Computed values

tetragonal Be12Ti, (100) in-plane biaxial strain of +2.25% by PBE → V/N 8.9 Å3/atom
Ni3Sn2Bi2 (No. 8), ε_[100] = +2%, uniaxial by PET-OMat-S (machine-learned potential) → V/N 19.9 Å3/atom
HfZr3C2N2 (Pmm2) by PBEsol → V/N 12.2 Å3/atom
Si-III by vdW-DF2 → V/N 20.2 Å3/atom; vs expt.: volume = 18.26 Å³/atom (diffraction)
Ge2ZrSnO6 (No. 123), pressurized to 8 GPa by MACE-MPA-0 (machine-learned potential) → V/N 13.3 Å3/atom
ZrPtP2Br2 (No. 6) by SevenNet-l3i5+D3(BJ) (machine-learned potential) (remark: doubtful: it relaxed to a cell whose proportions differ from the given one's by over 8%) → V/N 21.6 Å3/atom
Sr2NbTiO6 (P4/mmm), +1.5% biaxial strain in the (110) plane by PBEsol → V/N 12.7 Å3/atom
orthorhombic TiNiSi, (001) in-plane biaxial strain of -1% by PBEsol → V/N 12.6 Å3/atom; vs expt.: unstrained TiNiSi (Pnma): volume = 13.19 Å³/atom (diffraction)
rock-salt InN (No. 225) by optB88-vdW → V/N 13.3 Å3/atom; vs expt.: InN (P63mc): volume = 15.39 Å³/atom (diffraction)
Ir3Cu3Al2 (No. 166) by PBE → V/N 13.9 Å3/atom
Ge2N2O (Cmc21) by MACE-MPA-0 (machine-learned potential) → V/N 14.2 Å3/atom; vs expt.: volume = 13.68 Å³/atom (diffraction)
Au9HgSn2 (No. 5), (001) in-plane biaxial strain of +1% by r2SCAN → V/N 18.9 Å3/atom
Nb3MoCo8 (No. 115), pressurized to 12 GPa by SevenNet-0 (machine-learned potential) → V/N 12.1 Å3/atom
Pt2SnTe6 (No. 164), ε_[1-100] = -1%, uniaxial by PBE+D3(BJ) → V/N 25.9 Å3/atom
Co2Cr3O8 (P63mc) by PBE+U → V/N 10.3 Å3/atom
GeSi2N4 (No. 6) by PET-OMAD-S (machine-learned potential) → V/N 11.1 Å3/atom